Calculated properties

Calculations on FeV2O6 (P4_2nm) with r²SCAN+U yield an electron occupation of the 3d subshell per iron atom of 5.6, a Fe 3d-band center vs. VBM (occupied states) of -6.25 eV, an electron occupation of the 3d subshell per vanadium atom of 2.8, a V 3d-band center vs. VBM (occupied states) of -3.91 eV, an electron occupation of the 2p subshell per oxygen atom of 4.9 and an O 2p-band center vs. VBM (occupied states) of -3.52 eV.

With r²SCAN+rVV10 shifted to the HSE06 gap, we obtain for KAgCdS2 (P2/c) a threshold energy for direct absorption of 1 per micrometer of 3.58 eV, a calculated absorption threshold measured from the band-gap energy of 0.60 eV, a threshold energy for direct absorption of 10 per micrometer of 3.96 eV, an α at 589 nm (direct transitions only) of 0.00 per μm and a theoretical maximum power conversion efficiency of a 0.5 μm thick solar cell from direct absorption of 0.8 %.

Calculations on Cr2ReO6 (P4_2/mnm) with r²SCAN+U shifted to the HSE06 gap yield an index of refraction at 589 nm for light polarized perpendicular to the c-axis of 2.97 and a n (E ∥ c, λ = 589 nm) of 3.19.

Calculations on La4Pt3Au5 (Pm) with r²SCAN yield an electron occupation of the 5d subshell per lanthanum atom of 2.1, a lanthanum 5d band centre (filled states only, Fermi level at zero) of -3.02 eV, an electron occupation of the 4f subshell per lanthanum atom of 0.2, a lanthanum 4f band centre (filled states only, Fermi level at zero) of -2.58 eV, an electron occupation of the 5d subshell per platinum atom of 9.0 and a platinum 5d band centre (filled states only, Fermi level at zero) of -3.14 eV.

With r²SCAN+U+rVV10, we obtain for MnIn2Cl4 (Pbam) an average atomic basin volume of manganese from Bader analysis of 11.3 Å^3, an average atomic basin volume of indium from Bader analysis of 30.5 Å^3 and an average atomic basin volume of chlorine from Bader analysis of 27.9 Å^3.

Calculations on CaZrO3 (Pbam) with r²SCAN yield a C11 of 283 GPa, a C12 of 112 GPa, a C13 of 75.0 GPa, a C22 of 314 GPa, a C23 of 103 GPa and a C33 of 294 GPa.

Calculations on KCe2Br6 (C2/m) with r²SCAN+U yield a m_e* (DOS) of 6.8 m_e, a conduction band effective density of states N_c at 300 K of 4.5e+20 per cm³, a spacing of the two lowest conduction bands in the spin channel of the CBM of 0.30 eV, an energy offset to the CBM of the other spin channel of 0.59 eV, a density of states effective mass of holes of 15 m_e and an effective density of states in the valence band at 300 K of 1.4e+21 per cm³.

With r²SCAN, we obtain for BaCu2As4 (Fddd) a density of 6.01 g/cc.

With r²SCAN, we obtain for Cu6InGe (P-6m2) a bulk elastic modulus of 132 GPa.

Calculations on Ba2CuAu6Ga (R-3m) with r²SCAN yield an ω_p of 4.17 eV, a root mean square (RMS) electron velocity on the Fermi surface of 6.64 ×10⁵ m/s, a ρ_0λ product of 19.7 ×10⁻¹⁶ Ω m², a smallest principal plasma frequency of 3.26 eV, a ħω_p (max) of 4.56 eV and a ρλ along the most favorable axis of 16.8 ×10⁻¹⁶ Ω m².

Measurements on CuGaO2 (R-3m) find a band gap of 2.55 eV (powder, optical absorption). Calculations on delafossite copper gallium oxide with r²SCAN with spin–orbit coupling yield a r2SCAN band gap with spin-orbit coupling of 1.29 eV.

With r²SCAN+U, we obtain for InVSbO6 (C2/c) an opposite-spin valence band edge below the VBM of 1.12 eV and a CBM offset between the two spin channels of 0.70 eV.

With r²SCAN, we obtain for Sr2Cu6GaAl (R-3m) an electron occupation of the 3p subshell per aluminum atom of 3.1 and an aluminum 3p band centre (filled states only, Fermi level at zero) of -2.51 eV.

With r²SCAN+U, we obtain for Cr2P5O15 (P2/c) a convex hull distance ΔE_hull of 61 meV/atom and a density of 3.07 g/cc.

With r²SCAN, we obtain for Ca2AuGa2 (C2/m) a C11 of 79.5 GPa, a C12 of 45.1 GPa, a C13 of 43.0 GPa, a C22 of 94.5 GPa, a C23 of 36.2 GPa and a C33 of 82.3 GPa.

Calculations on Rb2VS3 (Cmcm) with r²SCAN+rVV10 yield a Bader partial charge averaged over Rb sites of 0.82 e, a Bader partial charge averaged over V sites of 1.59 e and a Bader partial charge averaged over S sites of -1.08 e.

With r²SCAN, we obtain for YPdCuZn (R3m) a main component V_zz of the EFG tensor at Y of -5.34 ×10²¹ V/m², an electric field gradient asymmetry η at the yttrium nucleus of 0.00, a main component V_zz of the EFG tensor at Pd of 8.65 ×10²¹ V/m², an electric field gradient asymmetry η at the palladium nucleus of 0.00, a Pd quadrupolar coupling constant C_Q (absolute value) of 138 MHz and a highest zero-field quadrupole resonance frequency of the Pd nuclei of 41.4 MHz.

With HSE, we obtain for SrLaVO4 (I4mm) a calculated minimum direct band gap of 1.99 eV.

With r²SCAN+rVV10, we obtain for Th6PSe3S2 (C2/m) a N(E_F) of 0.59 per eV per atom.

Calculations on Rb2HfAs2S6 (P-3) with r²SCAN+rVV10 yield a Bader partial charge averaged over Rb sites of 0.83 e, a Bader partial charge averaged over Hf sites of 2.27 e, a Bader partial charge averaged over As sites of 0.84 e and a Bader partial charge averaged over S sites of -0.94 e.

With r²SCAN+rVV10, we obtain for CaCrC (P4/nmm) an electron occupation of the 3d subshell per chromium atom of 5.1, a chromium 3d band centre (filled states only, Fermi level at zero) of -2.76 eV, an electron occupation of the 2p subshell per carbon atom of 3.6 and a carbon 2p band centre (filled states only, Fermi level at zero) of -3.43 eV.

With r²SCAN+U, we obtain for MgTiMo(PO4)3 (R3c) a rigidity modulus of 51.6 GPa, a Young's modulus E of 137 GPa, a Poisson's ratio (μ) of 0.32, a density of 3.35 g/cc, a K of 127 GPa and a universal anisotropic index of 0.09.

Calculations on columbite-type nickel metavanadate with r²SCAN+U yield a V quadrupolar coupling constant C_Q (absolute value) of 5.58 MHz and a highest zero-field quadrupole resonance frequency of the V nuclei of 1.19 MHz.

Calculations on PbVWO6 (C2) with r²SCAN+U yield an opposite-spin valence band edge below the VBM of 0.28 eV and a CBM offset between the two spin channels of 0.63 eV.

Calculations on K2EuBe2F8 (R-3m) with r²SCAN shifted to the HSE06 gap yield an index of refraction at 589 nm for light polarized perpendicular to the c-axis of 1.44 and a n (E ∥ c, λ = 589 nm) of 1.45.

With r²SCAN, we obtain for YCoC (P4/mmm) a Bader partial charge averaged over Y sites of 1.82 e, a Bader partial charge averaged over Co sites of -0.16 e and a Bader partial charge averaged over C sites of -1.66 e.

With r²SCAN, we obtain for Fe5Co2 (C2/m) a Fe 3d PDOS at E_F (states/eV/Fe atom) of 0.33 and a Co 3d PDOS at E_F (states/eV/Co atom) of 0.23.

With r²SCAN, we obtain for RbCu2SnF8 (P-1) an electronic density of states N(E_F) with SO coupling of 0.28 per eV per atom.

Calculations on LiTl2PS4 (Fddd) with HSE yield a calculated minimum direct band gap of 2.79 eV, a calculated band-gap energy (incl. SOC) of 2.60 eV and a calculated minimum vertical band gap in the presence of SOC of 2.65 eV.

With r²SCAN+rVV10, we obtain for C6H6AgNO3S (P2_1/c) a m_e* (DOS) of 2.8 m_e, a conduction band effective density of states N_c at 300 K of 1.2e+20 per cm³, an energy separation to the next conduction band of 0.17 eV, a hole effective mass of 5.8 m_e, a density of states effective mass of holes of 5.1 m_e and an effective density of states in the valence band at 300 K of 2.9e+20 per cm³.

With r²SCAN, we obtain for NaCm(SO4)2 (P-1) a magnitude of the Cm spin magnetic moment with spin-orbit coupling of 6.31 Bohr magnetons.

Calculations on 99Ru Mössbauer spectroscopy of Y2Ru2Si (C2/c) with r²SCAN yield a ruthenium isomer shift referenced to metallic ruthenium of 0.04 mm/s, a quadrupole coupling eQV_zz at the Ru site of -1.03 mm/s, a main component V_zz of the EFG tensor at Ru of -13.3 ×10²¹ V/m² and an electric field gradient asymmetry η at the ruthenium nucleus of 0.53.